trigonal YSc2N3 (No. 164), -1.6% uniaxial strain along [1-100] by HSE06 (remark: doubtful: the step to a band edge, which was taken from another method's bands, may not hold here) → calculated bandgap 0.85 eV
orthorhombic SnO (No. 64), started as Cmce by r2SCAN+D3(BJ) → volume per atom 17.8 Å³/atom [measured: SnO (P4/nmm): volume = 17.48 Å³/atom (diffraction)]
BaPbSn2O6 (P4/mmm), -0.8% biaxial strain in the (001) plane by HSE06@PBE → calculated bandgap 2.48 eV
rhombohedral Au5Al (No. 155) by PBE → DOS within ~0.2 eV of E_F 0.330 states/eV per atom
Sr2HfSnO6 (P4/m), at 12 GPa by RPBE → volume per atom 13.2 Å³/atom
cubic TiGa3N4 (No. 221) by SevenNet-0 (machine-learned potential) (remark: without LO-TO splitting) → maximum zone-center phonon frequency (no LO-TO splitting) 413 cm⁻¹
Ge2C (P-3m1) by PET-OMAD-S (machine-learned potential) → formation energy per atom 1.23 eV/atom
AlIn4GaTe3Se3, sheet, +1.5% biaxial strain in its plane by PBEsol (remark: doubtful) → CBM depth below vacuum 4.08 eV
rhombohedral ReSSe (No. 160) by optB88-vdW → volume per atom 19.4 Å³/atom
monoclinic Co2AgPd (No. 10), +1% uniaxial strain along [001], other dimensions held by PBEsol → DOS within ~0.2 eV of E_F 1.213 states/eV per atom, average band velocity magnitude at E_F 2.731 10⁵ m/s, spin polarization around the Fermi energy -74.85 %, maximum spin magnetic moment on a single atom 1.818 Bohr magnetons, strain energy per atom 1.182 meV per atom, stress along the uniaxial loading direction (positive for tension) 2.961 GPa
face-centered cubic Co, +0.5% biaxial strain in the (110) plane by PBE → crystal density 8.959 g/cm3, mean distance to the closest neighbouring atom 2.477 Å, shortest center-to-vertex distance in the Co coordination polyhedron 2.477 Å, d_max from Co to its first coordination shell 2.497 Å, out-of-plane strain ε_⊥ for the (110) orientation -0.322 % [measured: unstrained Co (fcc, Fm-3m): density = 8.8 g/cm³ (298 K)]
trigonal SnTiSe4 (No. 164) by PBE+D3(BJ) (remark: without LO-TO splitting) → maximum zone-center phonon frequency (no LO-TO splitting) 271 cm⁻¹